Calculated properties

crystal & space group & system & method & remark & result & measured \\
\hline
Sc2Zr2FeRuCo2 & I4mm & +2.4% biaxial strain in the (001) plane & r2SCAN & - & ε$_{zz}$ (z normal to the (001) plane) -1.182 % & - \\
Sn$_2$AsS & R$\bar{3}$m & -3.6% axial strain along [11$\bar{2}$0] at fixed cross-section & PBEsol & without LO-TO splitting & top zone-centre optical mode 174 cm⁻¹ & - \\
ordered Zr$_2$Si$_{0.5}$Ge$_{0.5}$ & I422 & - & TM & - & V/N 19.4 Å³ per atom & - \\
CuHg2GaTeSe2S & P1 & - & r2SCAN & - & max. Γ phonon freq. (computed cell) 290.8 cm⁻¹; E$_{mix}$ (ref. CuHg$_2$GaTe$_3$S and CuHg$_2$GaSe$_3$S, both Cm) 8.494 meV/atom & - \\
TiVC$_2$ & P$\bar{6}$m2 & - & PBEsol & - & calculated E$_g$ 0.00 eV & - \\
Sc$_3$Zn$_2$Ga & P$\bar{3}$m1 & (0001) plane strained biaxially by +0.8% & r2SCAN & - & lowest zone-center optical phonon frequency (negative if imaginary) 101.7 cm⁻¹ & - \\
BaMnCoP$_2$ & I$\bar{4}$m2 & - & r2SCAN & - & elastic stiffness coefficient c$_{33}$ 121.7 GPa; elastic stiffness coefficient c$_{44}$ 52.64 GPa; Hill-averaged Poisson ratio 0.243; polycrystalline P-wave velocity 5.490 km s⁻¹; polycrystalline transverse sound velocity 3.199 km s⁻¹; θ$_D$ from elastic constants 403.6 K & - \\
RbMgSbCl6 & P312 & - & r2SCAN & - & lowest zone-center optical phonon frequency (negative if imaginary) 27.71 cm⁻¹; average high-frequency dielectric constant 2.869; mean long-wavelength refractive index 1.694; optical birefringence (extraordinary minus ordinary) -0.151 & - \\
BeO & P4$_2$/mnm & -1% axial strain in the [001] direction & r2SCAN-L & - & V/N 7.1 Å³ per atom & unstrained BeO (P42/mnm): volume 6.97 Å³/atom (diffraction) \\
Al$_2$Ga$_2$GeAs$_2$Se & C2 & - & MACE-MPA-0+D3(BJ) (machine-learned potential) & - & V/N 23.1 Å³ per atom & - \\
KLiTe & P$\bar{6}$m2 & - & WC & - & G$_{VRH}$ 12.46 GPa; Young's modulus (Voigt–Reuss–Hill average) 30.66 GPa; elastic stiffness coefficient c$_{11}$ 46.33 GPa; elastic stiffness coefficient c$_{12}$ 14.90 GPa; elastic stiffness coefficient c$_{13}$ 6.45 GPa & - \\
HfTiCu & P4/nmm & - & vdW-DF-cx & doubtful: it includes the strain energy of another functional's geometry & E$_{form}$ -0.13 eV per atom & - \\
BaLaZn$_2$Ge$_2$ & P$\bar{3}$m1 & lattice fixed to that of BaLaZn$_2$Si$_2$ & vdW-DF & - & calculated E$_g$ 0.00 eV & - \\
PtAl$_7$ & Fmmm & - & r2SCAN & - & average DOS within approximately ±0.2 eV of the Fermi level 0.299 states/eV per atom & - \\
Sr$_2$CN$_2$I$_2$ & C2/m & - & HSE06 & - & calculated minimum vertical band gap 5.124 eV & - \\
Li$_3$SbS$_4$ & P$\bar{4}$3m & (001) plane strained biaxially by +1% & SCAN+rVV10 & - & V/N 21.2 Å³ per atom & - \\
In$_3$SbS$_2$ & Fmmm & - & AM05 & - & calculated E$_g$ 0.00 eV & - \\
K$_3$SbS$_2$Se$_2$ & Fmm2 & - & PBEsol & - & V/N 30.1 Å³ per atom & - \\
In$_2$STe$_2$ & I4$_1$md & - & r2SCAN+D3(BJ) & - & E$_{form}$ -0.45 eV per atom & - \\
AlSe & R$\bar{3}$m & - & r2SCAN+D3(BJ) & - & E$_{form}$ -0.81 eV per atom & - \\
CaAg$_2$Se$_2$ & P$\bar{3}$m1 & - & vdW-DF2 & - & calculated E$_g$ 0.39 eV & - \\
Lu3RhNi2 & P4/mmm & - & PBEsol & - & average DOS within approximately ±0.2 eV of the Fermi level 0.572 states/eV per atom; G$_{VRH}$ 46.54 GPa; Young's modulus (Voigt–Reuss–Hill average) 123.1 GPa; elastic stiffness coefficient c$_{11}$ 171.9 GPa; elastic stiffness coefficient c$_{12}$ 82.95 GPa; elastic stiffness coefficient c$_{13}$ 90.45 GPa & - \\
Sc$_6$Si$_2$Te$_3$Se & C2 & - & r2SCAN & - & V/N 23.1 Å³ per atom & - \\
ZrO2 & P42/nmc & -1% uniaxial strain along [001] & r2SCAN & - & lattice parameter along the a axis 3.605 Å; c-axis lattice parameter 5.176 Å; D$_{calc}$ 6.083 g/cm³; average distance from each atom to its closest neighbor 2.078 Å; d$_{min}$(O–first shell) 2.078 Å; maximum distance from O to its first-shell neighbors 2.078 Å & unstrained ZrO2 (P42/nmc): a = 3.592, c = 5.179 Å (diffraction); unstrained ZrO2 (tetragonal, P42/nmc): density 6.1 g/cm³ \\
B20 PdAl & - & (001) plane strained biaxially by +2% & MS1 & - & V/N 14.6 Å³ per atom & - \\
AuInS$_2$ & P$\bar{4}$m2 & - & r2SCAN & without LO-TO splitting & top zone-centre optical mode 292 cm⁻¹ & - \\
HfZrGe$_2$O$_8$ & I$\bar{4}$ & - & BEEF-vdW & - & E$_{form}$ -2.60 eV per atom & - \\
Na2Ge2O5 & C2/m & - & HSE06 & - & calculated E$_g$ 3.88 eV & - \\
BeHgMgTe$_3$ & Imm2 & - & PBEsol & - & lowest zone-center optical phonon frequency (negative if imaginary) 26.33 cm⁻¹ & - \\
BaGeO & R$\bar{3}$m & - & r2SCAN & - & D$_{calc}$ 4.871 g/cm³; average distance from each atom to its closest neighbor 2.486 Å; lattice parameter along the a axis 4.205 Å; c-axis lattice parameter 30.19 Å; ⟨d$_{NN}$⟩ (O site, 7-fold coordination) 2.814 Å & - \\
CaMn2Si2N & I4/mmm & - & MACE-MPA-0 (machine-learned potential) & not the ground state & E$_{form}$ -0.60 eV per atom & - \\
BeZnCd4S6 & Cm & - & PBEsol & - & conduction-band effective mass 0.17 m_e & - \\